Simulation summary

| Compound | Space group | Case | Theory | Remark | Result | expt. |
|---|---|---|---|---|---|---|
| Sc3O | P6322 | +1% biaxial strain in the (0001) plane | r²SCAN | - | density of electronic states g(E) within roughly 0.2 eV on either side of the Fermi level 1.252 states/eV per atom; strain-induced change in total energy 1.999 meV atom⁻¹; half-trace of the in-plane stress tensor (compression negative) 1.861 GPa | - |
| Mg₃SnSe₂Te₂ | R3m, No. 160 | -1.2% biaxial strain in the (11-20) plane | PET-MAD-S 1.6 (machine-learned potential) | - | strain-induced change in total energy 2.374 meV atom⁻¹; half-trace of the in-plane stress tensor (compression negative) -1.270 GPa | - |
| KNa2VO4 | I-42m | - | HSE | - | effective mass of electrons 1.92 m0 | - |
| Ce₂Cu₂Cd | Immm, No. 71 | - | PET-OMat-S (machine-learned potential) | without LO-TO splitting | highest phonon wavenumber at q = 0 (without LO–TO splitting) 165 cm^-1 | - |
| PbMg₇S₆Se₂ | P3m1, No. 156 | - | GGA-PBEsol | - | lowest zone-center optical phonon frequency (negative if imaginary) -28.62 cm^-1 | - |
| TlIrS₂ | P6₃/mmc, No. 194 | - | BEEF-vdW | - | bulk modulus 62 GPa | - |
| Sc₃GaAl₃P₇ | R3m, No. 160 | - | GGA-PBEsol | - | hole eff. mass (directional harmonic avg.) 0.456 m0 | - |
| C4H5BrClN3 | P-1 | at 0.5 GPa | rVV10 | without LO-TO splitting | highest phonon wavenumber at q = 0 (without LO–TO splitting) 3394 cm^-1 | - |
| Ba₂Au₆MgTl₅ | Pm, No. 6 | - | HSE | - | density of electronic states g(E) within roughly 0.4 eV on either side of the Fermi level 0.366 states/eV per atom | - |
| kotulskite (PdTe) | P63/mmc | +3.38% shear strain between [1-100] and [0001] | HSE03 | - | density of electronic states g(E) within roughly 0.2 eV on either side of the Fermi level 0.386 states/eV per atom; ⟨vF⟩ 6.666 10⁵ m/s | - |
| Ni6CoSi7 | P4/mmm | - | GGA-PBEsol | - | bulk modulus 196 GPa | - |
| Co4Fe | R-3m | - | GGA-PBEsol | - | formation energy from the elements 0.0 eV atom⁻¹ | - |
| ScHf₂Fe₉ | R3̄m, No. 166 | -4.5% uniaxial strain along [0001], other dimensions held | PBEsol+DMFT | - | maximum dynamically screened moment of a d shell in the paramagnetic state 1.019 μ_B; largest instantaneous d-shell magnetic moment 1.993 μ_B; quasiparticle mass renormalization 2.068 | - |
| Mg₄Ta₂Pd₃Pt₃ | P4/mmm, No. 123 | - | rev-vdW-DF2 | - | average volume per atom 16 A^3/atom | - |
| HfPt₂ | I4/mmm, No. 139 | - | GGA-PBEsol | - | average volume per atom 17 A^3/atom | - |
| BiNbO₄ | P2/c, No. 13 | - | GW (G0W0 from r2SCAN) | - | calculated direct gap Eg,dir 3.331 eV | BiNbO4 (P-1): band gap 3.36 eV (powder, diffuse reflectance) |
| Cu₂CdGeTe₄ | Ama2, No. 40 | on the lattice of Cu2CdSiTe4 | r²SCAN | - | average nearest-neighbour interatomic distance 2.603 Å; mean Ge-site bond distance (CN = 4) 2.647 Å | - |
| CsK5P2 | P3m1 | on the lattice of RbK5P2 | r²SCAN | - | C33 37.96 GPa; C44 4.91 GPa; Poisson's ratio (Voigt–Reuss–Hill average) 0.326; longitudinal wave velocity of the polycrystalline aggregate 3.399 km s⁻¹; transverse sound velocity vt of the polycrystalline aggregate 1.728 km s⁻¹; elastic Debye temperature θD 174.8 K | - |
| Au₄Ga₃Bi₃ | P3m1, No. 156 | - | MS-PBEl | - | calculated band gap 0.0 eV | - |
| GaSiGe2C3N | Pm | - | r2SCAN+D3(BJ)-ATM | - | effective mass of electrons 0.36 m0 | - |
| Ir4N | Pm-3m | - | LDA | without LO-TO splitting | highest phonon wavenumber at q = 0 (without LO–TO splitting) 268 cm^-1 | - |
| C₇H₁₀O₅ | P2₁, No. 4 | at 1.5 GPa | r2SCAN+D3(BJ) | doubtful: two programs disagree under rVV10 | effective mass of electrons 3.86 m0 | - |
| Cd₃HgS₂Te₂ | R3m, No. 160 | - | GGA-PBEsol | without LO-TO splitting | highest phonon wavenumber at q = 0 (without LO–TO splitting) 272 cm^-1 | - |
| alpha-SeO₂ | - | -1.2% uniaxial strain along [100] | PBE0 | - | calculated direct gap Eg,dir 6.013 eV; median optical transition energy 9.443 eV | - |